Q: What does DFT-r2SCAN give for A15 Nb3Ga?
A: The electronic density of states near the Fermi level (within about 0.2 eV) is 1.372 states/eV per atom.

Task: estimate the DFT-r2SCAN result for Ti2CS (P63/mmc) (at 5 GPa).
Answer: electronic density of states near the Fermi level (within about 0.2 eV) 0.246 states/eV per atom

Q: What does DFT-PBEsol give for Pb2Si (Fm-3m)?
A: The electronic density of states near the Fermi level (within about 0.2 eV) is 0.419 states/eV per atom and the mean carrier speed at the Fermi energy is 7.940 10⁵ m/s.

Task: estimate the DFT-PBE result for cubic ReO3 (-2.4% biaxial strain in the (001) plane) (remark: doubtful).
Answer: electronic density of states near the Fermi level (within about 0.2 eV) 0.204 states/eV per atom

Q: What does DFT-PBE give for Ni3Se2 (R32) (on the lattice of Ni3S2)?
A: The electronic density of states near the Fermi level (within about 0.2 eV) is 0.365 states/eV per atom.

Task: estimate the DFT-PBEsol result for hcp Y.
Answer: electronic density of states near the Fermi level (within about 0.2 eV) 1.942 states/eV per atom, mean carrier speed at the Fermi energy 2.783 10⁵ m/s, polycrystalline shear modulus in the Voigt-Reuss-Hill approximation 27.15 GPa, modulus of elasticity (Hill average) 67.14 GPa, elastic stiffness c11 76.98 GPa and elastic stiffness c12 24.39 GPa
When it is measured, the shear modulus is 25 GPa (polycrystal, 298 K), the Young's modulus is 63.5 GPa (hexagonal), the C11 is 77.9 GPa and the C12 is 28.5 GPa (hcp, single crystal, 350 K).

Task: estimate the vdW-DF-C09 result for WC-type TaC.
Answer: electronic density of states near the Fermi level (within about 0.2 eV) 0.810 states/eV per atom and mean carrier speed at the Fermi energy 3.767 10⁵ m/s

Task: estimate the DFT (LDA) result for In (I4/mmm) (+1.5% biaxial strain in the (001) plane, other dimensions held).
Answer: electronic density of states near the Fermi level (within about 0.2 eV) 0.457 states/eV per atom, mean carrier speed at the Fermi energy 14.59 10⁵ m/s, ħω_p (directional average) 10.25 eV, basal-plane Drude plasma energy ħω_p 10.34 eV, Drude ħω_p (c-axis component) 10.08 eV and direction-averaged ρλ 7.338 10⁻¹⁶ Ω m²
In the lab, unstrained In (I4/mmm) shows a plasma energy of 10.9 eV (unrestricted Drude plus two-Lorentz fit).